Formula & Symmetry & System & Functional & Result & observed \\
\hline
monoclinic Zn2P2Se6 & C2/m & - & a calculation of effective masses (r2SCAN on HSE06+D3's structure, without spin-orbit coupling) & mean hole mass 0.58 mₑ; density-of-states mass of the electrons 0.35 mₑ; electron mass in the lightest direction 0.21 mₑ; electron mass in the heaviest direction 0.68 mₑ; electrons' distance to the next band at their edge 0.96 eV; density-of-states mass of the holes 1.18 mₑ & - \\
RbScP2O7 & R3m & - & DFT (PBEsol) & volume 15.1 Å³/atom & - \\
KNaMg2H3F3 & R-3m & - & the Bethe-Salpeter equation (on r2SCAN's bands) & binding energy of the lowest singlet exciton by the Bethe-Salpeter equation 1.410 eV; height of the first bright exciton above the lowest singlet 247 meV; total oscillator strength of the first bright exciton 15.10 per nm³; best-polarised oscillator strength of the first bright exciton 22.6 per nm³; height of the lowest singlet exciton above the lowest triplet 488.5 meV & - \\
K3NaGe4 & Cmcm & temperature: 300 & r2SCAN meta-GGA & share of the heat-carrying phonons' scattering that is by four-phonon collisions at 300 K by the Boltzmann equation in r2SCAN 16 %; free path beyond which half of the heat is carried at 300 K by the Boltzmann equation in r2SCAN 2.3 nm & - \\
trigonal BaZnO2 & P3121 & - & HSE06 hybrid DFT & volume 16.8 Å³/atom & volume 17.00 Å³/atom (diffraction) \\
orthorhombic CaPtCd & Pnma & - & r2SCAN meta-GGA & density 8.71 g/cm³; energy above competing phases -19 meV/atom; cohesive energy 3.74 eV/atom; states at Fermi level 0.34 per eV per atom & - \\
hexagonal CoAuO2 & P63/mmc & - & r2SCAN+U & volume 11.0 Å³/atom & - \\
MgAl2SiP4 & I-4 & - & r2SCAN meta-GGA & formation energy -0.61 eV/atom & - \\
tetragonal BN & P42/mnm & - & r2SCAN+D4 & net magnetic moment 0.00 μB/atom & - \\
LiCo2AlO4 & Pmn21 & - & r2SCAN+U & density 4.06 g/cm³; energy above competing phases 19 meV/atom & - \\
monoclinic Mg2NbN3 & Cc & - & r2SCAN+rVV10 & formation energy -1.28 eV/atom & - \\
monoclinic Sr2ZnTeO6 & C2/m & - & HSE06 hybrid DFT & calculated band gap 3.46 eV & band gap 4.14 eV (powder, 298 K, diffuse reflectance) \\
tetragonal Rb2RhH5 & P4/mmm & - & HSE06 hybrid DFT & calculated least direct gap 2.14 eV & - \\
cubic YPdCu4 & F-43m & - & r2SCAN meta-GGA & formation energy -0.35 eV/atom & - \\
RbTlBi2S4 & C2 & - & r2SCAN meta-GGA & formation energy -0.65 eV/atom & - \\
cubic K4Al3Si3O12Cl & P-43n & - & r2SCAN meta-GGA & volume 17.4 Å³/atom & - \\